Simulation summary

DFT (LDA) predicts that Ag2Cu3AuSn2 in Pm (+1% biaxial strain in the (001) plane) has a longest Cu bond length in the first coordination shell of 2.997 Å and a strain perpendicular to the (001) plane of -1.206 %. DFT (r2SCAN) gives ZrSiGe in F222 an E<sub>f</sub> of -0.52 eV/atom. DFT (PBEsol) gives Y<sub>2</sub>AlCoO<sub>6</sub> in P-6m2 (remark: not the ground state) an average DOS within approximately ±0.2 eV of the Fermi level of 0.390 states/eV per atom, a spin polarization near E<sub>F</sub> of -84.56 % and a highest spin moment of any atom of 1.468 μB. DFT (PBEsol) predicts that NiRu in Pm-3m (at the lattice parameters of NiAl) has an average DOS within approximately ±0.2 eV of the Fermi level of 1.096 states/eV per atom, a mean carrier speed at the Fermi energy of 4.336 10⁵ m/s, a highest spin moment of any atom of 0.000 μB, a ħω_p (directional average) of 7.561 eV and an orientation-averaged ρλ product of 4.623 10⁻¹⁶ Ω m². PET-MAD-S 1.6 (machine-learned potential) gives cubic strontium hafnium oxide (P = 4 GPa) a V/N of 13.6 Å3/atom. DFT (PBEsol) predicts that RuCo<sub>3</sub>Ni<sub>2</sub> in Pmmm has a V/N of 11.0 Å3/atom. PET-OMat-S (machine-learned potential) predicts that LN (LiNbO<sub>3</sub>) in C2/m (+0.8% strain applied along the [010] axis) has a V/N of 13.1 Å3/atom. Measurements on unstrained LiNbO3 (R3c) find a volume of 10.62 Å³/atom (300 K, diffraction). DFT (PBE) predicts that Fe<sub>2</sub>Mo in P6<sub>3</sub>/mmc (+1% strain applied along the [11-20] axis) (remark: doubtful) has an average DOS within approximately ±0.4 eV of the Fermi level of 1.169 states/eV per atom, a spin polarization near E<sub>F</sub> of 10.65 %, a highest spin moment of any atom of 1.396 μB, an E(ε) − E(0) of 1.344 meV per atom and a σ (uniaxial, tension positive) of 3.592 GPa. DFT (PBE) predicts that a 2D sheet of SbAsN<sub>2</sub> (both in-plane lattice constants changed by +0.75%) has an electron affinity of 3.05 eV. PBE+D3(BJ) predicts that Cd<sub>2</sub>SeTe in R3m has a bulk elastic modulus of 45 GPa. DFT (LDA) gives NbWS4 in P-3m1 a V/N of 17.6 Å3/atom. DFT (r2SCAN) predicts that LaPtSb in P-6m2 has a lowest optical-branch frequency at the BZ center (negative for an imaginary mode) of -38.64 1/cm.